DFT results

orthorhombic VCo$_2$Ni$_6$Si$_2$ (space group Immm), double counting: fixed, bands: pbesol, kelvin: 600 / PBEsol+DMFT at 600 K with a fixed double counting, paramagnetic / energy gap from paramagnetic DMFT 0.0 eV / mass renormalisation factor within DMFT 1.48 / Sommerfeld constant per formula unit calculated within DMFT 30.8 mJ/(mol K²) / maximum persistent local moment μ$_{loc}$ (one Cartesian component, paramagnetic DMFT) 0.34 Bohr magnetons / maximum instantaneous local moment along a single axis (DMFT) 1.86 Bohr magnetons
cubic Co$_3$Ni (space group Fm$\bar{3}$m) / r²SCAN / mass density 8.98 g/cm3 / signed distance to the hull of all other phases (positive above) 66 meV atom⁻¹ / cohesion energy 4.66 eV atom⁻¹ / density of states at the Fermi energy 0.81 per eV per atom
trigonal TiMn$_2$C$_2$ (space group P$\bar{3}$m1) / r²SCAN / mass density 5.97 g/cm3 / signed distance to the hull of all other phases (positive above) 77 meV atom⁻¹ / cohesion energy 5.64 eV atom⁻¹ / density of states at the Fermi energy 0.36 per eV per atom
Rb3AgO (space group P63/mmc) / r²SCAN / calculated band-gap energy 1.2 eV
rhombohedral AuInO$_2$ (space group R$\bar{3}$m) / HSE06 / calculated band-gap energy 1.0 eV
triclinic La$_2$NiMnO$_6$ (lanthanum nickel manganite) (space group P$\bar{1}$) / PBE0 / ΔE$_f$ -2.6 eV atom⁻¹
Hf3Pd4P4 (space group Pm) / r2SCAN+DMFT at 600 K with a fixed double counting / percentage of magnetic-ion-derived states at the poorer edge of the DMFT gap E$_g$, reported as 0 if E$_g$ is zero or set by a wide band 0.00 %
rhombohedral NaInPo$_2$ (space group R$\bar{3}$m) / r²SCAN / volume per atom 33 Å^3/atom
tetragonal Li$_2$BaCl$_4$ (space group I422) / PBE0 / calculated minimum vertical gap between the valence and conduction bands 7.36 eV / mass density 2.76 g/cm3 / signed distance to the hull of all other phases (positive above) 56 meV atom⁻¹
Ca2SiO4 (space group P4/mmm) / r²SCAN / bulk modulus K 178 GPa; vs measured: Ca2SiO4 (P21/c): bulk modulus 103 GPa (powder)
trigonal Pt$_3$AlO$_2$ (space group P3m1), (0001) surface / r²SCAN / surface energy σ 1.4 J m⁻²
orthorhombic Cd$_2$BiBr (space group Pna2$_1$) / r2SCAN+rVV10 / total magnetic moment per atom 0.0 μ_B/atom
monoclinic BaCuFeO$_3$ (space group P2/c) / r2SCAN+U / volume per atom 15 Å^3/atom
BaTi4Cu2 (space group Cmmm) / r²SCAN (remark: the magnetic order is undecided) / total magnetic moment per atom 0.0 μ_B/atom
Fe2CuGe (space group P4/mmm) / r²SCAN / ΔE$_f$ 0.0 eV atom⁻¹
rhombohedral CsTiTe$_2$ (space group R$\bar{3}$m) / r²SCAN / ΔE$_f$ -1.0 eV atom⁻¹